Task: estimate the DFT-LDA result for SnGeSSe in Pm (-1.5% biaxial strain in the (001) plane).
Answer: average electron effective mass 0.41 m₀

Experiment gives PbTiO3 (P4mm) a bulk modulus of 81.56 GPa.
Task: estimate the rev-vdW-DF2 result for tetragonal lead titanate in P4mm.
Answer: incompressibility 81 GPa

Q: What does PET-MAD-S 1.6 (machine-learned potential) give for half-Heusler TiPtGe in F-43m (+1% biaxial strain in the (111) plane)?
A: The lowest zone-center optical phonon frequency (negative if imaginary) is 201.3 cm^-1.

Q: What does DFT-LDA give for trigonal HgTe (mercury telluride) in P3<sub>2</sub>21 (under biaxial strain of +1% in the (0001) plane, other dimensions fixed) (remark: doubtful: it relaxed to a cell whose proportions differ from the given one's by over 8%)?
A: The strain-induced change in total energy is 1.790 meV/atom and the average of the two in-plane principal stresses (tension taken as positive) is 1.043 GPa.

Q: What does DFT (PBEsol) give for monoclinic ordered Si<sub>0.5</sub>Ge<sub>0.5</sub> in P2<sub>1</sub>/m (under biaxial strain of +2% in the (001) plane) (remark: doubtful: the gap is so narrow that the bands may be inverted)?
A: The hole eff. mass (directional harmonic avg.) is 0.132 m₀.

Task: estimate the RPBE result for SnGe2SiO8 in P2/m (remark: doubtful: it includes the strain energy of another functional's geometry).
Answer: E<sub>f</sub> -1.55 eV per atom

Q: What does DFT (PBE) give for tetragonal Hf<sub>2</sub>Ti<sub>2</sub>VN<sub>5</sub> (hafnium titanium vanadium nitride) in I4/mmm (under biaxial strain of +2% in the (001) plane, other dimensions fixed)?
A: The theoretical E<sub>gap</sub> is 0.00 eV.

Task: estimate the DFT-LDA result for hexagonal TiMoS<sub>4</sub> (titanium molybdenum sulfide) in P-6m2 (uniaxial [1-100] strain of +1.5%, laterally clamped).
Answer: strain-induced change in total energy 2.524 meV/atom and σ (uniaxial, tension positive) 3.015 GPa

Q: What does PET-OMat-S (machine-learned potential) give for CuAu-ordered copper indium diselenide (under biaxial strain of -1% in the (001) plane)?
A: The lowest zone-center optical phonon frequency (negative if imaginary) is 48.84 cm^-1.

Q: What does DFT-LDA give for hexagonal IMoN in P-6m2 (at 1.5 GPa)?
A: The theoretical E<sub>gap</sub> is 0.00 eV.

Q: What does SevenNet-0 (machine-learned potential) give for rhombohedral INPb<sub>2</sub> in R-3m?
A: The elastic modulus C<sub>44</sub> is 18.55 GPa, the Poisson's ratio (Hill) is 0.401, the longitudinal sound velocity v<sub>l</sub> (polycrystalline) is 2.688 km/s, the shear sound speed (polycrystalline) is 1.093 km/s and the Debye temperature from elastic constants is 122.7 K.

Task: estimate the DFT-LDA result for CdZn2O3 in P3m1.
Answer: elastic modulus C<sub>44</sub> 20.67 GPa

Task: estimate the DFT (PBE) result for tetragonal ordered PbTi<sub>0.5</sub>Hf<sub>0.5</sub>O<sub>3</sub> in I4mm.
Answer: theoretical E<sub>gap</sub> 2.22 eV

Experiment gives Cs2TiCl6 (Fm-3m) an optical gap of 2.54 eV (film, optical absorption onset).
Q: What does AM05 give for vacancy-ordered double perovskite cesium hexachlorotitanate?
A: The theoretical E<sub>gap</sub> is 2.27 eV.

Q: What does r2SCAN meta-GGA give for cubic cesium tin bromide in Pm-3m?
A: The theoretical E<sub>gap</sub> is 0.69 eV.

Q: What does DFT (PBEsol) give for orthorhombic W<sub>2</sub>MoVS<sub>8</sub> (tungsten molybdenum vanadium sulfide) in Pmm2 (under biaxial strain of +1.5% in the (010) plane)?
A: The theoretical E<sub>gap</sub> is 0.00 eV.